DFT results

crystal & space group & system & experiment & method & remark & result \\
\hline
Nb$_{2}$Zr$_{2}$C$_{3}$N & R-3m, no. 166 & - & - & DFT (PBEsol) & - & density 7.424 g/cm³; mean distance to the nearest neighbour 2.253 Å; lattice constant a 3.213 Å; lattice constant c 31.40 Å; mean distance from the Nb site to its 6 nearest neighbours 2.229 Å \\
TaMoN & P3m1, no. 156 & - & TaMoN (P4/nmm): volume = 12.34 Å³/atom (diffraction) & DFT-LDA & - & volume 12 Å³/atom \\
PtSe & Fm-3m & - & - & DFT (PBEsol) & - & density of states within about 0.2 eV of the Fermi level 0.509 states/eV per atom; mean Fermi velocity 11.12 10⁵ m/s; shear modulus (Hill average) 32.84 GPa; Young's modulus (Hill average) 92.03 GPa; elastic constant C11 298.5 GPa; elastic constant C12 83.35 GPa \\
LuSc3Ga2Al2O12 & R3 & +1.2% uniaxial strain along [0001] & - & DFT (PBE) & - & energy relative to the unstrained cell 0.914 meV/atom; uniaxial stress, positive in tension 2.297 GPa \\
InTe & P-6m2 & - & InTe (I4/mcm): formation enthalpy = -17.2 kcal/mol (298 K) & PBE+D3(BJ) & - & energy of formation -0.3 eV/atom \\
NbMoS3 & P21/m & - & - & GFN1-xTB (tight binding) & - & volume 17 Å³/atom \\
Ca$_{2}$ScTaO$_{6}$ & Pmm2, no. 25 & - & - & MACE-MPA-0 (machine-learned potential) & - & volume 14 Å³/atom \\
TiZr2S4Se2 & P-3m1 & - & - & r²SCAN+rVV10 & doubtful: the gap is so narrow that the bands may be crossed or inverted & calculated band gap 0.1 eV \\
CdMg$_{4}$S$_{4}$Te & R3m, no. 160 & - & - & PET-OMAD-S+D3(BJ) (machine-learned potential) & - & volume 24 Å³/atom \\
CaCu5-type LaCo$_{5}$ & - & +0.75% biaxial strain in the (0001) plane & unstrained LaCo5 (P6/mmm): volume = 14.96 Å³/atom (diffraction) & DFT (PBE) & - & volume 15 Å³/atom \\
Hg$_{2}$Co$_{2}$OF$_{6}$ & I4$_{1}$/amd, no. 141 & - & - & PBE+U & - & energy of formation -1.9 eV/atom \\
La$_{5}$Sn$_{3}$ & P6$_{3}$/mcm, no. 193 & - & - & LAK & - & density of states within about 0.4 eV of the Fermi level 0.936 states/eV per atom \\
Sr$_{2}$PtSeO$_{6}$ & C2/m, no. 12 & on the lattice of Sr2PtTeO6 & - & DFT (PBEsol) & without LO-TO splitting & top optical phonon 630 cm-1 \\
CsCl-type iron monoaluminide & - & +1.6% biaxial strain in the (001) plane, other dimensions held & - & DFT (PBE) & - & lowest optical phonon at the zone centre (negative if imaginary) 325.7 cm⁻¹ \\
WVS₄ & - & freestanding sheet & - & DFT (PBE) & - & density of states within about 0.2 eV of the Fermi level 0.500 states/eV per atom \\
herzenbergite (tin(II) sulfide) & - & - & band gap = 1.06 eV (single crystal, XPS and inverse photoemission) & GW (G₀W₀@PBE) & doubtful & calculated band gap 1.0 eV \\